Simulation summary

* ε-FeSi (P213): r2SCAN-L atomic volume 11 A^3/atom
* orthorhombic Cs2SO4: HSE06 (remark: without LO-TO splitting) highest optical phonon frequency at Γ 1163 cm^-1
* tetragonal YPO4, with r2SCAN cell and atomic positions: r2SCAN0 computed smallest direct band-gap energy Eg,dir 9.23 eV [experiment: optical gap 8.55 eV (powder, 7 K, exciton peak in VUV luminescence excitation spectrum)]
* Ti5Ge3 (No. 193): PET-OMat (a learned potential that was trained on PBE), at its own relaxed structure and not DFT's formation energy per atom -0.7 eV atom⁻¹ [experiment: formation enthalpy -558.4 kJ/mol (powder, 298 K, Knudsen effusion mass spectrometry)]
* C14 ScFe2 (No. 194): PBE cell length a 4.904 Å, unit-cell edge length c 8.058 Å [experiment: a = 4.953, c = 8.093 Å (C14 MgZn2 type, polycrystal, X-ray diffraction)]
* mullite-type Bi2Ga4O9: revPBE+D3 shear modulus (isotropic average) 51.1 GPa, aggregate Young's modulus 129 GPa, polycrystalline Poisson's ratio ν 0.261, elastic modulus C11 119 GPa, elastic modulus C12 66.0 GPa, elastic modulus C13 52.6 GPa
* orthorhombic GeS (Pnma): r2SCAN+D4 formation energy per atom -0.3 eV atom⁻¹ [experiment: formation enthalpy -0.358 eV/atom (298 K)]
* rhombohedral B4C (No. 166): PET-OMat (a learned potential that was trained on PBE), at its own relaxed structure and not DFT's atomic volume 7 A^3/atom
* 2H-MoSe2 (P63/mmc): HSE06 atomic volume 23 A^3/atom
* BaAl4Se7 (No. 7), using the r2SCAN-rVV10 relaxed structure: HISS computed band gap 3.7 eV
* CsNbB2O6 (No. 31): PBE0 computed band gap 5.8 eV
* c-In2O3: r2SCAN+rVV10 atomic volume 13 A^3/atom [experiment: volume 12.94 Å³/atom (diffraction)]
* cubic TlI: PBEsol cell length a 4.136 Å [experiment: a = 4.2 Å (cP2)]
* CsCl-type TmAu (Pm-3m): r2SCAN+D4 cell length a 3.510 Å [experiment: a = 3.516 Å (CsCl type, 298 K)]
* ZrI3 (No. 59): HSE06+D3 atomic volume 36 A^3/atom [experiment: ZrI3 (P63/mcm): volume 37.78 Å³/atom (diffraction)]
* rutile-type NiF2: BEEF-vdW shear modulus (isotropic average) 39.8 GPa, aggregate Young's modulus 105 GPa, polycrystalline Poisson's ratio ν 0.322, elastic modulus C11 121 GPa, elastic modulus C12 88.3 GPa, elastic modulus C13 72.5 GPa [experiment: shear modulus 45.9 GPa (rutile, 300 K, Hill average from single-crystal elastic constants, ultrasonic pulse), Poisson's ratio 0.331 (rutile, 300 K, Hill average from single-crystal elastic constants, ultrasonic pulse), C11 145 GPa (300 K, ultrasonic pulse superposition), C12 110.4 GPa (300 K, ultrasonic pulse superposition), C13 90.9 GPa (300 K, ultrasonic pulse superposition)]